When cubic TiSrO3 is calculated with r²SCAN+D4, the elastic stiffness constant C33 is 359 GPa, the elastic stiffness constant C44 is 124 GPa and the elastic stiffness constant C66 is 124 GPa. When it is measured, the C44 is 123 GPa (cubic, single crystal).
We ran r²SCAN0 on wurtzite-stannite CdCu2GeS4 (Pmn21) (on the r2SCAN structure) and found that its calculated Eg (direct) is 2.57 eV. As measured, it has a band gap of 2.05 eV (orthorhombic wurtzite-like, quoted from earlier experiment).
When Mo10Ag6O33 (P-1) is calculated with PBE+U (remark: it relaxed far from the starting structure), the high-frequency dielectric constant ε∞ is 4.85.
When orthorhombic BaBr2 (Pnma) is calculated with r²SCAN+rVV10, the unit-cell edge length a is 8.232 angstrom, the lattice parameter b is 4.932 angstrom and the cell parameter along the c axis is 9.921 angstrom. In the lab, it shows a = 8.276, b = 4.956, c = 9.919 Å (diffraction, on the paper's own axes).
We ran DFT (PBEsol) on NbS2Cl2 (C2/m) and found that its calculated Eg is 1.44 eV. As measured, it has a band gap of 1.89 eV (single crystal, 298 K, indirect, optical absorption).
When rhombohedral SbI3 (on the r2SCAN+rVV10 structure) is calculated with G₀W₀@HSE06, the calculated Eg is 3.11 eV. Measurements on SbI3 (R-3) find a band gap of 2.3 eV.
We ran LAK on LiOH (P4/nmm) and found that its calculated Eg (direct) is 4.74 eV.
When rhombohedral B4C is calculated with AM05, the isotropic modulus of rigidity is 172 GPa, the orientation-averaged Young's modulus is 414 GPa, the Poisson's ratio of a randomly oriented polycrystal is 0.203, the elastic stiffness constant C11 is 503 GPa, the elastic stiffness constant C12 is 125 GPa and the elastic stiffness constant C13 is 77.4 GPa. In the lab, it shows a shear modulus of 190 GPa (300 K), a Young's modulus of 440 GPa and a Poisson's ratio of 0.17 (ceramic, density 2.52 g/cm3).
When vacancy-ordered double perovskite Cs2TeBr6 (on the r2SCAN+rVV10 structure) is calculated with LC-ωPBE, the calculated Eg (direct) is 6.97 eV.
We ran vdW-DF-cx on TmZn (Pm-3m) and found that its unit-cell edge length a is 3.467 angstrom. As measured, it has a = 3.514 Å (diffraction).
When body-centered cubic Nb is calculated with PET-OMat, Reuss's bound at 300 K, on a structure that the potential relaxed and DFT didn't, the bulk modulus K is 166 GPa. When it is measured, the bulk modulus is 170.7 GPa (298 K, ultrasonic pulse superposition).
When L21 AlVMn2 is calculated with PBE+D3, the μ_spin(Mn) is 1.33 μ_B and the μ_spin(V) is 0.67 μ_B. Measurements on it find an ordered moment of 1.5 μB (L21, for Mn, 298 K, neutron powder diffraction) and an ordered moment of 0.9 μB (for V, by neutron diffraction).
We ran diffusion Monte Carlo on BeBr2 (Ibam) (on the r2SCAN+rVV10 structure) and found that its atomisation energy per atom is 3.26 eV/atom. In the lab, it shows a cohesive energy of 3.13 eV per atom (heats of formation).
When Mo3Zn2O8 (P63mc) is calculated with revPBE+D3, the enthalpy of formation is -1.67 eV/atom.
When hcp Co (P63/mmc) is calculated with DFT (PBEsol), the bulk modulus K is 247 GPa. In experiments on Co (P63/mmc), the bulk modulus is 190.1 GPa (hexagonal, single crystal, from elastic constants).
We ran r²SCAN+rVV10 on double perovskite TaYbBa2O6 and found that its enthalpy of formation is -3.46 eV/atom.
When spinel Sn3N4 is calculated with DFT (PBEsol), the bulk modulus K is 177 GPa. As measured, it has a bulk modulus of 149 GPa (γ, spinel, equation of state).
We ran vdW-DF3-opt2 on stannite SnCoCu2S4 (remark: without LO-TO splitting) and found that its highest phonon wavenumber at q = 0 (without LO–TO splitting) is 323 cm⁻¹.
When KNbO3 (Pm-3m) is calculated with PBE+D3, the bulk modulus K is 183 GPa. Measurements on KNbO3 (orthorhombic, Amm2) find a bulk modulus of 143 GPa (300 K, isothermal, Murnaghan fit to 12 GPa, high-pressure X-ray diffraction).
We ran r²SCAN+rVV10 on spinel V2MnO4 and found that its unit-cell edge length a is 8.444 angstrom. In the lab, it shows a = 8.522 Å (cubic spinel, 298 K).
We ran revTPSS on CeNi2Al3 (P6/mmm) and found that its longitudinal sound velocity is 6.22 km s⁻¹, its shear sound velocity is 3.71 km s⁻¹ and its Debye temperature is 487 K.
We ran r²SCAN with independent particles and G0W0's gap on sellaite (MgF2) (on the r2SCAN structure) and found that its high-frequency dielectric constant ε∞ is 1.77. As measured, it has an electronic permittivity of 1.91 (rutile).
We ran vdW-DF-cx on Cr5Ge3 (I4/mcm) and found that its μ_spin(Cr) is 0.46 μ_B.
When B27 TiSi is calculated with revPBE+D3, the cell volume per atom is 14.0 A^3/atom.